Computed values

Within PBEsol, wurtzite MgSe (P63mc) (at 1.5 GPa) (remark: doubtful) is found to have a lattice thermal conductivity along the c axis at 300 K of 15.68 W/(m K).
Within PBEsol, LiNbO2 (P63/mmc) (at 4 GPa) is found to have a lattice constant a of 2.875 Å, a lattice constant c of 10.26 Å, a density of 5.962 g/cm³, a mean distance to the nearest neighbour of 2.088 Å, a shortest distance from O to its first shell of neighbours of 2.078 Å and a longest distance from O to its first shell of neighbours of 2.118 Å. Experimentally, LiNbO2 (P63/mmc) at ambient pressure has a = 2.921, c = 10.459 Å (diffraction).
Within PBEsol, B1 KBr (remark: without LO-TO splitting) is found to have a highest zone-center phonon frequency of 115 cm⁻¹. As measured, KBr (Fm-3m) has a highest zone-centre phonon of 115 cm⁻¹ (film, far-infrared transmission).
Ga3Pt2 (P-3m1, No. 164) was studied in PBE, where its density of states within about 0.2 eV of the Fermi level equals 0.228 states/eV per atom.
Within PBEsol, ordered Mo0.5W0.5Al3 (P4/mmm, No. 123) is found to have a density of 6.161 g/cm³, a mean distance to the nearest neighbour of 2.682 Å, a lattice constant a of 3.793 Å, a lattice constant c of 8.274 Å and a mean distance from the Mo site to its 12 nearest neighbours of 2.767 Å.
Within PBEsol, Cu3Au-type Pt3Sc is found to have a density of 16.96 g/cm³, a mean distance to the nearest neighbour of 2.794 Å, a lattice constant a of 3.951 Å and a mean distance from the Pt site to its 12 nearest neighbours of 2.794 Å. Experiment gives Pt3Sc (Pm-3m) a = 3.958 Å (ordered Cu3Au type).
3C-Ag was studied in PBEsol, where its density equals 10.77 g/cm³, its mean distance to the nearest neighbour equals 2.866 Å, its lattice constant a equals 4.053 Å and its mean distance from the Ag site to its 12 nearest neighbours equals 2.866 Å. Experiment gives it a density of 10.5 g/cm³ (pure) and a = 4.08 Å (cubic, 300 K).
Within LDA, CaF2 (Fm-3m, No. 225) (+3% isotropic strain within the (001) plane) is found to have a volume of 13.4 Å³ per atom. Measurements on unstrained CaF2 (Fm-3m) find a volume of 13.59 Å³/atom (diffraction).